Calculations on fcc Cu with revPBE yield a bulk elastic modulus of 130 GPa. In experiments on it, the bulk modulus is 136.2 GPa (fcc, 300 K, electromagnetic acoustic resonance).
With SevenNet-0 (machine-learned potential), we obtain for Mg2GeSiO6 (R3) a bulk elastic modulus of 176 GPa.